Computed values

With LAK, we obtain for cubic GaAs (on the r2SCAN structure) a theoretical band gap of 1.4 eV. In experiments on it, the band gap is 1.43 eV (zincblende). With PBE0, we obtain for Na2Ti6O13 (C2/m) a theoretical band gap of 5.5 eV. In experiments on it, the band gap is 3.5 eV (powder). With vdW-DF3-opt2, we obtain for tetragonal TlInSe$_2$ a theoretical band gap of 0.6 eV. When it is measured, the band gap is 1.12 eV (thermal gap from electrical transport). Calculations on La2ZrS5 (Pnma) with HSE06+D3 yield a theoretical band gap of 1.8 eV. Calculations on Ba2Cu3O4Cl2 (I4/mmm) with optB86b-vdW yield a theoretical band gap of 0.0 eV. Calculations on alpha-Cd$_3$P$_2$ (P4$_2$/nmc) (on the r2SCAN structure) with LC-ωPBE yield a theoretical band gap of 5.0 eV. When it is measured, the band gap is 0.55 eV (tetragonal). Calculations on CdCr$_2$S$_4$ thiospinel (on the r2SCAN structure) with G0W0 from r²SCAN with spin-orbit coupling yield a theoretical band gap of 1.9 eV. Experimentally, it has an optical gap of 1.57 eV (optical absorption edge at room temperature). Calculations on Ba1 Mn1 O3 (P6$_3$mc) with vdW-DF2 yield a theoretical band gap of 1.9 eV.